Formula & Symmetry & Functional & Remark & Highest-frequency Γ mode without LO–TO splitting [cm^-1] & experimental value \\
\hline
orthorhombic OsOCl$_2$ & Immm & r²SCAN+rVV10 & without LO-TO splitting & 818 & - \\
monoclinic La$_2$O$_4$ & C2/m & DFT (r2SCAN) & without LO-TO splitting & 870 & - \\
trigonal Ga$_2$SeS & P$\bar{3}$m1 & r²SCAN+rVV10 & without LO-TO splitting & 343 & GaSe0.5S0.5 (alloy, layered hexagonal, P63/mmc): highest zone-centre phonon 340 cm⁻¹ (Raman spectroscopy) \\
monoclinic Pd$_2$CoF$_9$ & C2 & r²SCAN+U & has imaginary modes; without LO-TO splitting & 569 & - \\
KHC4O4F2 & Pbcm & r²SCAN+rVV10 & has imaginary modes; without LO-TO splitting & 1758 & - \\
tetragonal CuO & P4$_2$/mmc & DFT (r2SCAN) & without LO-TO splitting & 616 & CuO (monoclinic tenorite, C2/c): highest zone-centre phonon 633.5 cm⁻¹ (powder, in situ Raman) \\
tetragonal YOF & - & DFT (r2SCAN) & has imaginary modes; without LO-TO splitting & 556 & - \\
rhombohedral CoBO$_3$ & R$\bar{3}$c & r²SCAN+U & without LO-TO splitting & 1291 & - \\
orthorhombic SmNiGa$_2$ & Cmmm, No. 65 & DFT (r2SCAN) & without LO-TO splitting & 275 & - \\
Ba3CaGe2O6 & P-3m1 & DFT (r2SCAN) & has imaginary modes; without LO-TO splitting & 717 & - \\
magnetoplumbite-type Ga$_{12}$SrO$_{19}$ & - & DFT (r2SCAN) & has imaginary modes; without LO-TO splitting & 771 & - \\
monoclinic CuAg$_2$P$_4$O$_{12}$ & C2/c & DFT (r2SCAN) & without LO-TO splitting & 1280 & - \\
AgBi5Se8 & F-43m & r²SCAN+rVV10 & without LO-TO splitting & 191 & - \\
cubic RhS$_2$ & Pa$\bar{3}$ & DFT (r2SCAN) & without LO-TO splitting & 352 & - \\
ZnGeF6 & P-31c & DFT (r2SCAN) & without LO-TO splitting & 690 & - \\
trigonal Al$_{13}$Ba$_7$ & P$\bar{3}$m1 & DFT (r2SCAN) & has imaginary modes; without LO-TO splitting & 311 & - \\
tetragonal Ta$_2$La$_3$N$_5$S$_2$ & I4/mmm & DFT (r2SCAN) & has imaginary modes; without LO-TO splitting & 929 & - \\
rhombohedral Ga$_2$NaCsH$_8$ & R$\bar{3}$ & DFT (r2SCAN) & without LO-TO splitting & 1873 & - \\
SrBi2O3(TeO3) & R3 & DFT (r2SCAN) & without LO-TO splitting & 702 & - \\
tetragonal BeCN$_2$ & I$\bar{4}$m2 & DFT (r2SCAN) & without LO-TO splitting & 2151 & - \\
orthorhombic NaIO$_3$ & Pnma & DFT (r2SCAN) & without LO-TO splitting & 798 & - \\
wulfenite (PbMoO4) & I41/a & DFT (r2SCAN) & without LO-TO splitting & 884 & highest zone-centre phonon 866 cm⁻¹ (powder, Raman) \\
LiGdP4O12 & C2/c & DFT (r2SCAN) & without LO-TO splitting & 1320 & - \\
orthorhombic BiAg$_2$O$_3$ & Pnn2 & DFT (r2SCAN) & without LO-TO splitting & 511 & - \\
Rb2SnI6 & Fm-3m & r²SCAN+rVV10 & has imaginary modes; without LO-TO splitting & 166 & - \\
orthorhombic MnZnF$_4$ & Pnc2 & r²SCAN+U & without LO-TO splitting & 491 & - \\
Rb3Sc3HfSe8 & R-3m & r²SCAN+rVV10 & without LO-TO splitting & 286 & - \\
tetragonal GaLaSrO$_4$ & I4mm & DFT (r2SCAN) & without LO-TO splitting & 653 & GaLaSrO4 (alloy, I4/mmm): highest zone-centre phonon 663.2 cm⁻¹ (300 K, infrared reflectance fit) \\
monoclinic InBiSr$_2$O$_6$ & P2$_1$/c & DFT (r2SCAN) & without LO-TO splitting & 652 & - \\
rhombohedral Ti$_8$C$_5$ & R$\bar{3}$m & DFT (r2SCAN) & without LO-TO splitting & 701 & - \\
orthorhombic InBa$_3$As$_3$ & Pnma & r²SCAN+rVV10 & without LO-TO splitting & 204 & - \\
Pb8Cd(BO3)6 & R-3 & DFT (r2SCAN) & without LO-TO splitting & 1264 & - \\